First-principles data

At the DFT (r2SCAN) level, delta1-MoN shows a current spin polarization (I_maj − I_min)/(I_maj + I_min) of 0.00 %, a lowest intraband plasma frequency over all polarization directions of 7.36 eV, a plasma frequency maximized over polarization directions of 8.67 eV, a ρλ of 5.5 10⁻¹⁶ Ω m², a ρλ figure of merit along the optimum axis of 4.5 10⁻¹⁶ Ω m² and a ρλ along the worst axis of 6.1 10⁻¹⁶ Ω m².
According to DFT (r2SCAN), LiCu (Fd-3m, cubic) has an electrical resistivity of a square nanowire 8 nm wide at 300 K (r2SCAN, with any SOC correction) of 22.9 μΩ-cm, a r2SCAN Drude scattering time τ of electrons at 300 K, including any SOC correction of 9.3 fs, a ρph(77 K) from Ziman's resistivity formula of 1.86 μΩ-cm, a r²SCAN intraband plasma frequency with spin-orbit coupling correction, if any of 6.85 eV, a phonon-limited TCR at 300 K (r2SCAN, including any SOC correction) of 0.370 % per K and a maximum-to-minimum directional resistivity ratio from r2SCAN with any spin-orbit coupling correction of 1.00.
According to DFT-PBEsol, PtSbTe (P213, cubic) has a modulus of elasticity in shear of 44 GPa and a Young's modulus of 116 GPa.
At the DFT (r2SCAN) level, La2Ru2Si2C (C2/m, monoclinic) shows a volume per atom of 19 Å³ per atom.
According to r²SCAN+rVV10, cubic perovskite BaNbO3 (Pm-3m, cubic) has a density of 6.76 g/cm³, a signed distance to the hull of all other phases (positive above) of -25 meV atom⁻¹, a crystal binding energy relative to isolated atoms of 6.70 eV per atom and a total density of states (TDOS) at EF of 0.25 per eV per atom.
At the hybrid DFT (HSE06) level, MgHgTe2 (I-42d, tetragonal) shows a calculated bandgap energy of 1.6 eV.
According to DD-RSH-CAM with spin-orbit coupling, MgAl2Te4 (I-4, tetragonal) has a calculated DD-RSH-CAM minimum direct gap minus fundamental gap of 0.04 eV.
At the DFT (r2SCAN) level, LaNb2O6 (C2/m) shows a calculated bandgap energy of 0.0 eV.
At the r²SCAN+U level, Fe5(PO4)4 (P-1, triclinic) shows a thermal-conductivity-weighted median phonon mean free path Λ50 at 300 K (Boltzmann transport, r2SCAN with Hubbard U) of 21.9 nm and a four-phonon contribution to the total scattering rate of heat-carrying phonons at 300 K (BTE, r2SCAN+U) of 19.6 %.
According to hybrid DFT (HSE06), Pb4SnTeS4 (R3m) has a calculated minimum direct band gap of 0.65 eV.
When VO2 (C2/m) is measured, the bulk modulus is 129.1 GPa (nanostructure, X-ray diffraction in a diamond anvil cell). At the r²SCAN, Reuss's bound at 300 K level, VO2(B) (C2/m) shows a BR (300 K, r2SCAN) of 163.3 GPa.
At the r²SCANh level, delafossite LuAgO2 shows a calculated bandgap energy of 3.3 eV.
At the anisotropic Eliashberg theory in r²SCAN level, Sc6Sb5S (C2/m, monoclinic) shows a Tc within anisotropic Migdal-Eliashberg theory at the r2SCAN level of 0.0 K.
According to DFT (r2SCAN), Y3HgS (Pnma, orthorhombic) has a ρ(300 K) of 95 μΩ-cm.
According to Boltzmann equation in r²SCAN+rVV10, AgCuHgSiS4 (I-4) (temperature: 300) has an average κL at 300 K (BTE, r2SCAN) of 0.52 W/(m·K), a lattice thermal conductivity along the least conductive direction at 300 K (dispersion-corrected r2SCAN) of 0.42 W/(m·K), a κ_lat anisotropy (most conductive over least conductive direction) at T = 300 K in r2SCAN with a dispersion correction of 1.36, a mode-averaged phonon linewidth normalized by frequency at 300 K in r2SCAN with van der Waals corrections of 5.6 % and a fraction of the phonon thermal conductivity carried by interband tunneling at 300 K (r2SCAN BTE) of 26.61 %.
At the the Boltzmann equation for a metal (on r²SCAN's electron-phonon coupling, with PBEsol's spin-orbit correction) level, HfNb3C4 (Pm-3m) shows a r2SCAN electron mean free path at 300 K, including any spin-orbit correction of 3.7 nm, a resistivity due to phonon scattering at 300 K, calculated with the r2SCAN functional and any correction for spin-orbit interaction of 25.71 μΩ-cm, an electrical resistivity of a square nanowire 8 nm wide at 300 K (r2SCAN, with any SOC correction) of 32.7 μΩ-cm, a Drude relaxation time at 300 K of 4.2 fs, a maximum-to-minimum directional resistivity ratio from r2SCAN with any spin-orbit coupling correction of 1.00 and a phonon-limited resistivity at 300 K along the most conductive direction (r2SCAN, with any spin-orbit correction) of 25.71 μΩ-cm.
According to hybrid DFT (HSE06), WSiO5 (C2/c) has a calculated minimum direct band gap of 3.91 eV, a calculated band gap with SOC of 3.85 eV, a density of 5.40 g/cm³ and a signed distance to the hull of all other phases (positive above) of 76 meV atom⁻¹.
At the AMSET without the carriers' screening of phonons (r²SCAN's bands fitted to HSE06's, with spin-orbit coupling) level, BaTeS3 (Pnma, orthorhombic) shows an AMSET-calculated electron mobility μe at 600 K of 2 cm²/(V s), an n-type PF_max at 600 K calculated with AMSET of 2.4 μW/(cm K²), an n-type Seebeck coefficient S (10¹⁹ cm⁻³, 600 K, AMSET) of -460 μV/K, a ZT at optimal n-type doping (T = 600 K, assumed κL) of 0.13, an electron mobility μe at 600 K along the second-highest-mobility axis (AMSET) of 2 cm²/(V s) and a polar optical phonon scattering rate of electrons in the pure crystal at 600 K of 613.7 per ps.
At the DFT (r2SCAN) level, a (010)-oriented surface of YAlGe (Cmcm, orthorhombic) shows an electron work function of 4.2 eV.
According to DFT (r2SCAN), inverse perovskite Nd3InN has a density of 7.34 g/cm³, a signed distance to the hull of all other phases (positive above) of -111 meV atom⁻¹ and a total density of states (TDOS) at EF of 0.36 per eV per atom.
According to r²SCAN+rVV10, Sr2GeTe2S2 (P21/m) has a volume per atom of 29 Å³ per atom.
According to r²SCAN+rVV10, CsAsOF4 (P21/c, monoclinic) has a ΔEf of -2.5 eV per atom.
According to DFT (r2SCAN), CuCrSe2 (R3m, rhombohedral) has a net magnetic moment μ of 0.0 μB per atom.
At the r²SCANh level, InGaN2 (I-42d, tetragonal) (remark: without LO-TO splitting) shows a maximum zone-center phonon frequency (no LO-TO splitting) of 664 1/cm.